{"formula": "MgSnZn2O4 (magnesium tin zinc oxide)", "sg": "Imm2", "xc": "SevenNet-0+D3(BJ) (machine-learned potential)", "V/N [Å³/atom]": 15.0}
{"formula": "LiSr2AuO4", "sg": "P4/mmm", "case": "-2% biaxial strain in the (001) plane", "xc": "SevenNet-0 (machine-learned potential)", "V/N [Å³/atom]": 14.0}
{"formula": "C5H5Br2N", "sg": "Pca21", "case": "under 4.5 GPa", "xc": "vdW-DF-C09", "V/N [Å³/atom]": 10.6, "experimental value": "C5H5Br2N (Pca21) at ambient pressure: volume = 13.59 Å³/atom (293 K, diffraction)"}
{"formula": "TiTaCo5Pt", "sg": "Pmm2", "xc": "MS-B86bl", "V/N [Å³/atom]": 12.0}
{"formula": "AgCo3Al4", "sg": "P4/mmm", "xc": "WC", "V/N [Å³/atom]": 12.5}
{"formula": "intermetallic Ir4Ni3Ga", "sg": "I4/mmm", "xc": "PBEsol", "V/N [Å³/atom]": 12.7}
{"formula": "intermetallic AgPt2CoAl4", "sg": "Cmmm", "xc": "r2SCAN", "V/N [Å³/atom]": 14.0}
{"formula": "BaZnCdGa2", "sg": "Imm2", "xc": "LDA", "V/N [Å³/atom]": 21.9}